tetragonal lanthanum oxide fluoride
functional: HSEsol
computed direct gap Eg,dir: 6.423 eV

LiCuCl₂ in P3m1
functional: PBE0
computed direct gap Eg,dir: 3.351 eV

Zn₂CdHgTe₄ in Cm
functional: HSE06
computed direct gap Eg,dir: 1.323 eV

KNaSbNbO₆ in F4̄3m, under biaxial strain of +1.5% in the (110) plane
functional: PBE
computed direct gap Eg,dir: 2.018 eV

LaSO in Cmce, under biaxial strain of -1.5% in the (001) plane
functional: vdW-DF2
computed direct gap Eg,dir: 2.210 eV

4H-SiC in P63mc, +2% uniaxial strain along [11-20]
functional: GW (G0W0@PBE)
computed direct gap Eg,dir: 4.244 eV
experiment: unstrained SiC (cubic, F-43m): smallest direct gap 6.0 eV (300 K)

ordered Mg₀.₅Zn₀.₅Te in P3m1
functional: SCAN
computed direct gap Eg,dir: 1.695 eV

paraelectric lithium metaniobate
functional: HSE06@PBE
computed direct gap Eg,dir: 4.606 eV
experiment: LiNbO3 (R3c): smallest direct gap 3.9 eV (single crystal, 298 K, direct transition)

GaAl3N4 in Pm, +1% biaxial strain in the (010) plane
functional: HSE06@PBE
computed direct gap Eg,dir: 4.707 eV
experiment: Al0.75Ga0.25N (alloy, wurtzite, P63mc): band gap 5.25 eV (film, 300 K, deep-UV photoluminescence)

SrMgH₄ in Cmc2₁
functional: PBEsol
computed direct gap Eg,dir: 3.072 eV

MoSeTe, 2D sheet
functional: HSE06@PBE
computed direct gap Eg,dir: 1.885 eV

GaB₃N₃P in P3m1
functional: HSE06@PBE
computed direct gap Eg,dir: 1.812 eV

GaBAl₂N₄ in P3m1
functional: PBE0@PBE
computed direct gap Eg,dir: 5.351 eV

MgAl₂ZrO₆ in P4/mmm
functional: r²SCAN
computed direct gap Eg,dir: 3.092 eV

Ca2TiSnO6 in P4/mmm
functional: PBEsol
computed direct gap Eg,dir: 2.474 eV

ordered Mo₀.₅W₀.₅Te₂ in P6̄m2
functional: LDA
computed direct gap Eg,dir: 0.868 eV